Compound; Symmetry; System; experiment; Method; Calculated band gap Eg [eV]
orthorhombic Co₃NiSi₈; Pmmm; uniaxial strain ∥ [001]: +3%; -; PW91; 0.0
tetragonal MgAl; P4/mmm; -; MgAl (phase not stated): band gap = 0 eV (metallic, no gap); DFT (LDA); 0.0
hexagonal Na₂Be₂AsSb; P6̄m2; -; -; DFT-PBEsol; 0.7
cinnabar (mercury(II) sulfide); -; -3% biaxial strain parallel to (0001); unstrained HgS (P3221): band gap = 2.0 eV; GW (G₀W₀@PBE); 1.7
Sc2Se2Te; -; sheet, +0.75% biaxial strain in its plane; -; GLLB-SC; 1.4
Ba2BiTaO6; C2/m; -; Ba2BiTaO6 (R-3): band gap = 3.2 eV (film, 40 nm, optical absorption); GW (G₀W₀@PBE); 3.4
rhombohedral TaGe; R3̄m; -; -; rev-vdW-DF2; 0.0
tetragonal zirconium oxide; -; -1.2% biaxial strain parallel to (001); unstrained ZrO2 (tetragonal, P42/nmc): band gap = 5.8 eV; HSE06@PBE; 6.2
rhombohedral K₂ClBr; R3̄m; -1% biaxial strain parallel to (0001); -; PBE0@PBE; 6.6
rhombohedral GaAlO₃; R3c; uniaxially strained by +1% along [11̄00], zero transverse strain; GaAlO3 (alloy, R-3c): band gap = 6.45 eV (film, XPS energy-loss onset); DFT-PBEsol; 3.8
Si2N2O; Cmc21; +3% biaxial strain in the (010) plane; -; hybrid DFT (HSE06); 5.9
trigonal MgHgO₂; P3m1; -; -; DFT-PBE; 0.0
BaCaHf2O6; P4/mmm; on the lattice of BaPbHf2O6; -; DFT-PBE; 3.7
monoclinic LaCu₂InO₄; C2/m; -2% biaxial strain parallel to (001); -; HSE03; 2.2
InAlN2; I-42d; -; Al0.5In0.5N (alloy, wurtzite, P63mc): optical gap = 2.56 eV (film, sputtered on sapphire, degenerate n-type 10^20-10^21 cm-3, Burstein-Moss shifted); GW (G₀W₀@PBE); 2.4
tetragonal NbZrTa₂O₈; P4̄m2; -; -; DFT (r2SCAN); 0.0
LaZrNO2; Pmma; -; LaZrNO2 (Pnma): band gap = 2.8 eV; DFT (r2SCAN); 1.7
rhombohedral Y₂Sc₂InN₅; R3m; -; -; WC; 0.5
trigonal In₃Al₅N₈; P3m1; -; -; GLLB-SC; 1.2
FeB-type hafnium monosilicide; Pnma; -; -; DFT (r2SCAN); 0.0
rhombohedral GaAlAsSb; R3m; uniaxial strain ∥ [0001]: -1%; -; HSE06@PBE; 1.0
tetragonal BaPbGe₂O₆; P4/mmm; -; -; HSE03; 0.5
zinc-blende aluminum monophosphide; -; +0.8% biaxial strain parallel to (001); unstrained AlP (F-43m): band gap = 2.45 eV (300 K, indirect); GW (G₀W₀@PBE); 2.3
Au; Fm-3m; -; band gap = 0 eV (a metal, no gap); PBE+rVV10L; 0.0